DFT results

DFT-HSE06 gives AlCdAgTe3 (#8) (under biaxial strain of -0.8% in the (001) plane) a volume of 32.1 Å³ per atom.

MEAM (force field) predicts that NiCo2Fe3Mn6 (#8) (67% unlike-species pairs, Cm ordering) has a volume of 11.8 Å³ per atom.

DFT-PBEsol gives LiScTe2 (P-3m1) a volume of 24.7 Å³ per atom.

rVV10 gives TiHfTe4 (#74) a volume of 30.3 Å³ per atom.

DFT-PBEsol gives TiZnO3 (#148) a volume of 10.3 Å³ per atom.

DFT-r2SCAN gives Bi2ScLi3 (#164) a volume of 21.0 Å³ per atom.

SevenNet-0+D3(BJ) (machine-learned potential) gives C4H6N2S2Sn (#59) a volume of 13.0 Å³ per atom. Experimentally, C4H6N2S2Sn (Pmmn) has a volume of 13.92 Å³/atom (174 K, diffraction).

MACE-MPA-0 (machine-learned potential) gives Al8Fe4Ti (#139) (at p = 5 GPa) a volume of 13.3 Å³ per atom.

PET-MAD-S 1.6 (machine-learned potential) gives InHg2AgSe4 (#5) a volume of 28.8 Å³ per atom.

PET-OMat-S (machine-learned potential) predicts that Zn6CTeCl6 (#123) has a volume of 20.0 Å³ per atom.

PET-MAD-S 1.6 (machine-learned potential) gives SnNi2La2SiAs2 (#99) (under biaxial strain of -1% in the (001) plane) a volume of 21.0 Å³ per atom.

DFT-PBEsol predicts that Zn3Ga2RuSc3 (#189) has a volume of 16.9 Å³ per atom.

DFT-r2SCAN gives Cu2InSn (Pmmn) (started as Pmmn) a volume of 18.5 Å³ per atom.

DFT-PBEsol gives Si4CSn2Ge (#1) (100% unlike-species pairs, Cm ordering) a volume of 20.5 Å³ per atom.

rev-vdW-DF2 predicts that BSe (#164) has a volume of 16.5 Å³ per atom.

DFT-PBEsol gives IrMnSrAs2 (#22) (-1.6% [001] uniaxial strain) a volume of 19.1 Å³ per atom.

DFT-PBEsol gives In2MgN (#194) a volume of 18.1 Å³ per atom.

DFT-PBEsol predicts that CoRuAcO6 (#149) has a volume of 12.8 Å³ per atom.

DFT-HSE06 gives Al2AgSe4 (#111) a volume of 25.6 Å³ per atom.

EAM (force field) predicts that PtNiW2 (#25) (at p = 2 GPa) has a volume of 15.2 Å³ per atom.

PBEsol+D3(BJ) gives CBrN (P4/nmm) (at 0.5 GPa) a volume of 20.0 Å³ per atom.

DFT-r2SCAN gives GaLaO (#129) a volume of 22.0 Å³ per atom.

DFT-r2SCAN gives SnSrCu2Se4 (#121) (at p = 4 GPa) a volume of 23.0 Å³ per atom.

r2SCAN+rVV10 predicts that CuCo5MoTa (#123) has a volume of 11.6 Å³ per atom.

DFT-PBEsol gives trirutile Bi2MgO6 a volume of 12.8 Å³ per atom.

DFT-PBEsol predicts that Mn2PdFeN (#123) has a volume of 11.2 Å³ per atom.

DFT-r2SCAN gives TbCs3F6 (#225) a volume of 24.8 Å³ per atom. Measurements on it find a volume of 23.53 Å³/atom (diffraction).

DFT-PBEsol gives Sn4Ti2SrBaO12 (#107) (under biaxial strain of +1% in the (001) plane) a volume of 13.1 Å³ per atom.

PET-MAD-S 1.6+D3(BJ) (machine-learned potential) predicts that SnHfCd2Cu4S8 (#38) (+0.8% [100] uniaxial strain) has a volume of 20.8 Å³ per atom.

DFT-HSE06 predicts that RhRb3H6 (#225) (at p = 3 GPa) has a volume of 15.0 Å³ per atom.

DFT-HSE06 predicts that TiAg8 (I4/mmm) (remark: doubtful: the cell isn't fully relaxed) has a volume of 18.0 Å³ per atom.

DFT-r2SCAN predicts that LaZrNO2 (Imma) has a volume of 14.1 Å³ per atom.